DFT results

compound & space group & functional & average volume per atom [Å³ per atom] & observed \\
\hline
RbNaFeBr4 & #4 & r2SCAN+U+rVV10 & 31 & - \\
ScVFe2 & P4/mmm & r2SCAN meta-GGA & 15 & - \\
MnTi4S8 & #12 & r2SCAN meta-GGA & 19 & - \\
Ca7RhN6 & #72 & r2SCAN meta-GGA & 16 & - \\
Mn3NiAs2 & #26 & r2SCAN meta-GGA & 15 & - \\
Ti3NbMn & #12 & r2SCAN meta-GGA & 16 & - \\
NbCrGe & Pnma & r2SCAN meta-GGA & 16 & - \\
Fr8Sb2Te & #71 & r2SCAN+rVV10 & 53 & - \\
ZrAs2Te & #6 & r2SCAN+rVV10 & 25 & - \\
Sc5TiGa6 & #12 & r2SCAN meta-GGA & 18 & - \\
Sc6SiAs2Se3 & #12 & r2SCAN meta-GGA & 21 & - \\
SrLaI4 & #15 & r2SCAN+rVV10 & 39 & volume = 38.87 Å³/atom (diffraction) \\
RaHfAs2 & #166 & r2SCAN+rVV10 & 27 & - \\
Ga2PaCl8 & C2/m & r2SCAN+rVV10 & 28 & - \\
LaZn2Al & Cmcm & r2SCAN meta-GGA & 21 & - \\
ordered Zr0.5Ti0.5Ni & #38 & r2SCAN meta-GGA & 15 & - \\
Mg5Pd & #189 & r2SCAN meta-GGA & 19 & - \\
BaSr2Np3N8 & #160 & r2SCAN meta-GGA & 18 & - \\
Rb3AlS3 & #12 & r2SCAN+rVV10 & 31 & - \\
Tl2SmErSe4 & #10 & r2SCAN+rVV10 & 29 & - \\
Ba16Rh3Au5 & #8 & r2SCAN meta-GGA & 47 & - \\
SrZn2F7 & #65 & r2SCAN meta-GGA & 12 & - \\
Sc2AuZn & P4/mmm & r2SCAN meta-GGA & 19 & - \\
NdCrO4Cl & #12 & r2SCAN meta-GGA & 17 & - \\